First-principles data

| formula | space group | system | functional | remark | result | experiment |
|---|---|---|---|---|---|---|
| In2GaAl2N5 | Cm, No. 8 | - | PET-MAD-S 1.6 (machine-learned potential) | - | enthalpy of formation -0.79 eV/atom | - |
| fcc Au | - | - | PET-OMat-S (machine-learned potential) | - | volume 17.9 Å^3/atom | volume 16.96 Å³/atom (diffraction) |
| MgCu2Ga | P4/mmm, No. 123 | - | PBEsol | without LO-TO splitting | maximum zone-center phonon frequency (no LO-TO splitting) 302 cm⁻¹ | - |
| ordered HgSe0.8Te0.2 | R3m, No. 160 | - | PET-OMAD-S (machine-learned potential) | - | Voigt–Reuss–Hill shear modulus 12.25 GPa; Young's modulus E in the Hill approximation 33.80 GPa; elastic constant C11 67.55 GPa; elastic constant C12 37.84 GPa; elastic constant C13 33.68 GPa; elastic constant C33 75.51 GPa | - |
| LuVO4 | P2/c | - | PBEsol | - | volume 10.8 Å^3/atom | LuVO4 (I41/amd): volume 12.80 Å³/atom (298 K, diffraction) |
| TiPt2S3Se3 | P3m1, No. 156 | - | r²SCAN+D3(BJ) | - | volume 20.6 Å^3/atom | - |
| ScZrBi | P4/nmm | - | r2SCAN | - | elastic constant C33 156.1 GPa; elastic constant C44 29.28 GPa; ν (Hill average) 0.321 | - |
| NbTa2Mo | Fm-3m, No. 225 | - | PET-MAD-S 1.6 (machine-learned potential) | - | lowest zone-center optical phonon frequency (negative if imaginary) 116.1 cm⁻¹ | - |
| Lu4O4H3F | Pm | - | SevenNet-l3i5 (machine-learned potential) | - | B_0 127 GPa | - |
| ZrAuIn | F-43m | - | PET-OMAD-S (machine-learned potential) | without LO-TO splitting | maximum zone-center phonon frequency (no LO-TO splitting) 176 cm⁻¹ | - |
| Ga3AlAs2Sb2 | Cmm2, No. 35 | - | TASK | - | CBM effective mass 0.15 mₑ | - |
| Ca2Ag3In | Cm, No. 8 | - | GAM | - | D(E) averaged from about 0.4 eV below to about 0.4 eV above E_F 0.538 states/eV per atom | - |
| Al3PAs2 | P63mc, No. 186 | - | M11-L | - | CBM effective mass 0.43 mₑ | - |
| LaCu2Ga3 | P6/mmm, No. 191 | (10-10) biaxial strain, ε = +1.6% | TM | - | D(E) averaged from about 0.2 eV below to about 0.2 eV above E_F 0.289 states/eV per atom; energy difference ΔE with respect to the unstrained lattice 5.067 meV/atom; mean in-plane stress σ_∥ (positive = tensile) 3.287 GPa | - |
| Y3SnAs4 | Pm-3m | - | PET-OMAD-S (machine-learned potential) | - | transverse acoustic velocity v_T in polycrystalline form 2.453 km/s; Debye temperature from elastic wave velocities 282.6 K | - |
| TiNiGa | I4mm, No. 107 | - | LDA | - | D(E) averaged from about 0.2 eV below to about 0.2 eV above E_F 0.943 states/eV per atom; mean Fermi velocity ⟨v_F⟩ 2.699 10⁵ m/s | - |
| RaMgBiH | P3m1, No. 156 | - | PBEsol | - | Debye temperature from elastic wave velocities 195.2 K | - |
| CsPdCl3 | C2/m, No. 12 | with the lattice vectors of CsPdBr3 | DD-r²SCANH | - | calculated band gap 5.60 eV | - |
| Cd4Al3GaAs4O4 | P1, No. 1 | - | PBEsol | - | volume 18.7 Å^3/atom | - |
| Zr2N2Se | P63/mmc, No. 194 | at 4 gigapascals | HSE06 | - | change in cell volume -2.312 % | - |
| CaCoGeSi2 | I4mm | - | r2SCAN | - | lowest zone-center optical phonon frequency (negative if imaginary) 113.1 cm⁻¹ | - |
| TaVB4 | P6/mmm | - | HSE06 | - | D(E) averaged from about 0.2 eV below to about 0.2 eV above E_F 0.314 states/eV per atom | - |
| HfSc3Co2 | Fmm2 | - | HSEsol | - | D(E) averaged from about 0.2 eV below to about 0.2 eV above E_F 0.666 states/eV per atom | - |
| CsTaOCl4 | C2, No. 5 | - | r2SCAN | - | enthalpy of formation -2.14 eV/atom | - |
| InAl2BAs4 | P3m1, No. 156 | - | GFN1-xTB (tight binding) | - | volume 20.5 Å^3/atom | - |
| IrSn | Cmcm | - | HSE06 | - | calculated band gap 0.00 eV | - |
| PdCo3GeSi3 | R3, No. 146 | - | PBEsol | - | B_0 205 GPa | - |
| RbCsMgBrCl3 | I4mm, No. 107 | (001) biaxial strain, ε = +2% | PBEsol+D3(BJ)+SOC | without LO-TO splitting | maximum zone-center phonon frequency (no LO-TO splitting) 280 cm⁻¹ | - |
| AuAgF6 | P312 | - | r²SCAN+SOC | - | calculated band gap 0.78 eV | - |
| Sn2HfSiO8 | C2/m, No. 12 | - | PET-MAD-S 1.6 (machine-learned potential) | - | lowest zone-center optical phonon frequency (negative if imaginary) 94.31 cm⁻¹; directionally averaged lattice thermal conductivity κ_L at 300 K 10.88 W m⁻¹ K⁻¹; Tr(κ_L)/3 at 300 K with zero isotopic mass variance 11.02 W m⁻¹ K⁻¹ | - |
| Cd2ScBiO6 | R3, No. 146 | - | HSE06 | - | calculated band gap 2.75 eV | - |
| SnAs | C2/m, No. 12 | - | PBEsol+D3(BJ) | doubtful: it includes the strain energy of another functional's geometry | enthalpy of formation -0.02 eV/atom | - |